DFT results

ordered Mg0.2Hg0.4Cd0.4S in #44 | PBEsol | lowest optical phonon frequency at Γ (imaginary shown as negative) 24.22 cm-1
hexagonal Mn3Ge in #194, (11-20)-plane biaxial strain: -1.2% | PET-OMat-S (machine-learned potential) | total energy per atom referenced to zero strain 1.982 meV/atom | mean in-plane normal stress in the tension-positive convention -2.961 GPa
ZnAl2Se4 in I-42m | HSE06 (remark: doubtful: it includes the strain energy of another functional's geometry) | total energy with respect to the P-42m structure -0.75 meV/atom
HfSe in P63/mmc | HSE06 | density of states N(E) averaged over approximately EF ± 0.4 eV 0.238 states/eV per atom
ordered Sc0.4In0.2Ga0.4N in #12 | PET-OMAD-S (machine-learned potential) (remark: without LO-TO splitting) | top zone-centre optical mode 650 cm-1
CsNa2P in #166, lattice parameters set to CsNa2As values | HSE06 | calculated direct gap Eg,dir 0.787 eV
V3Ru2Ir in #12 | r2SCAN (remark: without LO-TO splitting) | top zone-centre optical mode 255 cm-1
Nb8AgPd3 in #12 | r2SCAN+SOC | calculated band gap 0.00 eV
Pb5SnS6 in #12 | HSE06 | formation enthalpy -0.53 eV/atom
ordered Zn0.5Hg0.5Te in #156 | r2SCAN (remark: without LO-TO splitting) | top zone-centre optical mode 169 cm-1
Cd2HgZnSe4 in P-4m2 | PBEsol | average volume per atom 26.8 Å3/atom
silver thioaluminate in #115, pressurized to 1 GPa | rev-vdW-DF2 | average volume per atom 21.0 Å3/atom [observed: AgAlS2 (P3m1) at ambient pressure: volume = 18.14 Å³/atom (diffraction)]